Simulation summary

According to HSE03, ordered Al₀.₂₅Ga₀.₇₅P₀.₂₅As₀.₂₅Sb₀.₅ [Pm, monoclinic] has an atomic volume of 25.3 Å^3/atom.

At the r2SCAN level, AlBaN₃Si [P2₁, monoclinic] shows an E_f of -1.39 eV/atom.

At the PBEsol level, silver telluride (Ag₃Te) [Pm3̄m, cubic] shows an atomic volume of 19.1 Å^3/atom.

According to r2SCAN+SOC, CdHg₂S₅SeZn₃ [Cm, monoclinic] has an atomic volume of 22.9 Å^3/atom.

According to HSE06, AlP (aluminium phosphide) [P4₂/mnm, tetragonal] (ε_biax = +0.5% in the (100) plane) has a calculated bandgap of 2.51 eV. Measurements on unstrained AlP (F-43m) find a band gap of 2.45 eV (300 K, indirect absorption edge).

At the r2SCAN level, ordered Sr₀.₅Ca₀.₅O₂ [P2/c, monoclinic] (remark: without LO-TO splitting) shows a highest phonon wavenumber at q = 0 (without LO–TO splitting) of 888 cm^-1.

According to PBEsol, the Ag-Cu compound Ag₂Cu₃ [C2/m, monoclinic] (lattice parameters set to Pd₂Cu₃ values) has a λep of 0.124 and a 300 K electron mean free path of 43.08 nm.

According to PBEsol, ordered Sr₀.₅Ca₀.₅Mg₂InSn [Amm2, orthorhombic] has an E_f of -0.39 eV/atom.

According to HSE06, kesterite Cu2CdGeSe4 [I-4] has an atomic volume of 23.5 Å^3/atom.

At the LAK level, B2 CuPd shows an E_f of -0.14 eV/atom. When CuPd (Pm-3m) is measured, the formation enthalpy is -25.3 kJ/mol.

At the HSE06 level, ZnCd4S2Se3 [R3m] (remark: without LO-TO splitting) shows a highest phonon wavenumber at q = 0 (without LO–TO splitting) of 296 cm^-1.

According to PBEsol, NbO₁₀P₂Sb [P4mm, tetragonal] (remark: without LO-TO splitting) has a highest phonon wavenumber at q = 0 (without LO–TO splitting) of 1148 cm^-1.

At the PET-MAD-S 1.6 (machine-learned potential) level, WRh2Cu [Pmmm] shows an atomic volume of 13.9 Å^3/atom.

At the TASK level, scandium silver selenide (ScAgSe₂) [C2/m, monoclinic] (lattice parameters set to ScAgS₂ values) shows a calculated minimum vertical band gap of 1.523 eV.

At the PBEsol level, Cs2ZnF4 [I4/mmm] shows a lowest zone-center optical phonon frequency (negative if imaginary) of 60.68 cm^-1, an average high-frequency dielectric constant of 2.590, a long-wavelength index of refraction (isotropic average) of 1.609 and an optical birefringence (extraordinary minus ordinary) of -0.012.

According to PET-OMAD-S (machine-learned potential), BaBiCaGe [Pmmm, orthorhombic] has an atomic volume of 30.3 Å^3/atom.